silicon dioxide (Fddd, #70), under biaxial strain of +1% in the (001) plane, other dimensions fixed
functional: non-SCC DFTB (tight binding)
E_strained − E_unstrained: 2.175 meV/atom
⟨σ∥⟩ (tension positive): 2.631 GPa

Au4PbSiP4 (Amm2, #38)
functional: PBE
calculated electronic band gap: 0.00 eV

bronze-phase titania, +2.4% equibiaxial strain in (001)
functional: PBEsol
lattice parameter a: 12.46 Å
lattice parameter b: 3.823 Å
lattice parameter c: 6.439 Å
calculated density: 3.626 g/cm3
mean NN distance: 1.868 Å
d_min(Ti–first shell): 1.765 Å
lab value: TiO2 (C2/m): a = 12.179, b = 3.741, c = 6.525 Å (powder, diffraction, on the paper's own axes); unstrained TiO2 (TiO2(B), monoclinic, C2/m): density 3.73 g/cm³

In2GaP2Bi (P3m1, #156), under biaxial strain of -1.5% in the (0001) plane, other dimensions fixed
functional: r2SCAN
electronic DOS in a window of about ±0.2 eV centered on the Fermi energy: 0.021 states/eV per atom

GeTiO4 (P312), on the lattice of GeSiO4
functional: r2SCAN
direction-averaged hole mass mh (harmonic mean): 2.502 mₑ

beta-tin(II) selenide
functional: rev-vdW-DF2
calculated density: 6.129 g/cm3
mean NN distance: 2.741 Å
lattice parameter a: 4.263 Å
lattice parameter b: 11.76 Å
lattice parameter c: 4.274 Å
average of the 5 shortest interatomic distances from the Sn site: 2.968 Å
lab value: SnSe (orthorhombic distorted rock salt, Pnma): density 6.18 g/cm³ (300 K)

Zr2P (P-62m)
functional: SevenNet-0 (machine-learned potential)
atomic volume: 18.9 A^3/atom

SnGe2O6 (C222, #21)
functional: PBE
remark: doubtful
direction-averaged hole mass mh (harmonic mean): 3.917 mₑ

Li3In (Fm-3m, #225)
functional: PET-OMat-S (machine-learned potential)
lowest optical phonon frequency at Γ (imaginary shown as negative): 195.7 1/cm

CdSnO2 (P4mm, #99)
functional: rev-vdW-DF2
atomic volume: 17.4 A^3/atom

CrCo3Tl2Se4 (P-4m2, #115), +2.4% [110]/[001] shear strain
functional: rev-vdW-DF2
remark: doubtful
total magnetic moment per atom: 0.37 μB per atom

PbZnTe2 (R-3m, #166)
functional: PET-MAD-S 1.6 (machine-learned potential)
remark: without LO-TO splitting
ω_max(Γ): 121 1/cm

Ga6TeSe2S3, nanosheet, ε = +1.6% along the shortest lattice translation, zero transverse strain
functional: r²SCAN+D3(BJ)
remark: doubtful
ionisation energy: 6.25 eV

indium monobismuthide (P4/nmm, #129), +1.5% equibiaxial strain in (001)
functional: PET-OMAD-S (machine-learned potential)
atomic volume: 29.3 A^3/atom
lab value: unstrained InBi (P4/nmm): volume 29.88 Å³/atom (diffraction)

ordered Ge0.125Si0.875 (Amm2, #38)
functional: HSE06@PBE
calculated electronic band gap: 1.05 eV

Sr3ZnVO6 (Cc)
functional: r2SCAN
total magnetic moment per atom: 0.09 μB per atom

Ir2PtNi (P3m1, #156)
functional: LDA
electronic DOS in a window of about ±0.2 eV centered on the Fermi energy: 1.462 states/eV per atom
avg. Fermi velocity vF: 3.164 10⁵ m/s

CdCl2-type nickel dichloride (R-3m, #166), -3% equibiaxial strain in (0001)
functional: LDA+U
maximum atom-resolved spin moment: 1.663 μ_B
lab value: unstrained NiCl2 (R-3m): ordered moment 2.11 μB (for Ni)

Sc2InAl2N5 (R3m), R3m order with 12% unlike pairs
functional: r2SCAN
electron effective mass m*: 0.63 mₑ

ordered InP0.5Sb0.5 (C222, #21), using the In2AsSb cell parameters
functional: PBE
electronic DOS in a window of about ±0.2 eV centered on the Fermi energy: 0.458 states/eV per atom
avg. Fermi velocity vF: 8.517 10⁵ m/s

Al2B2N3Sb (P-6m2, #187)
functional: r²SCAN+rVV10
atomic volume: 14.1 A^3/atom

ordered Mg0.5Zn0.5SnO3 (R3, #146), +1% equibiaxial strain in (11-20)
functional: SevenNet-0 (machine-learned potential)
E_strained − E_unstrained: 1.590 meV/atom
⟨σ∥⟩ (tension positive): 2.118 GPa

ordered In0.5Ga0.5AlO3 (Cm, #8), -1% equibiaxial strain in (001)
functional: LDA
lattice parameter a: 11.25 Å
lattice parameter b: 2.955 Å
lattice parameter c: 6.231 Å
calculated density: 5.556 g/cm3
mean NN distance: 1.870 Å
d_min(O–first shell): 1.738 Å

AgScS2 (R3m, #160)
functional: r2SCAN
calculated electronic band gap: 1.54 eV

Te (Pm-3m), -3.6% biaxial strain in the (001) plane
functional: PET-OMAD-S (machine-learned potential)
atomic volume: 29.8 A^3/atom
lab value: unstrained Te (P3221): volume 33.77 Å³/atom (diffraction)

Eu2Nd3Bi3 (P6_3/mcm, #193)
functional: PBE+U
E_form: -0.76 eV atom⁻¹

YFeNi4Se8 (F-43m, #216), 1.5 GPa
functional: PBE
lattice parameter a: 10.44 Å
calculated density: 5.903 g/cm3
mean NN distance: 2.453 Å
d_min(Fe–first shell): 2.443 Å
maximum first-shell Fe–neighbour separation r_max: 2.443 Å
relative change in volume ΔV/V0: -2.053 %

molybdenum(IV) telluride, nanosheet
functional: LDA
mean NN distance: 2.694 Å
geometric thickness (center to center of the outermost atoms): 3.600 Å
lattice parameter a: 3.471 Å
average of the 3 shortest interatomic distances from the Te site: 2.694 Å

MgCdZn3S5 (R3m)
functional: MACE-MPA-0+D3(BJ) (machine-learned potential)
atomic volume: 21.1 A^3/atom

V2MnRu (P4/mmm, #123)
functional: SevenNet-l3i5 (machine-learned potential)
remark: without LO-TO splitting
ω_max(Γ): 308 1/cm

ordered AlP0.25As0.75 (R3m, #160)
functional: HSE06
calculated electronic band gap: 2.06 eV

Hf3S4Se2 (P-3m1, #164), +1.5% equibiaxial strain in (0001)
functional: LDA
E_strained − E_unstrained: 4.293 meV/atom
⟨σ∥⟩ (tension positive): 2.419 GPa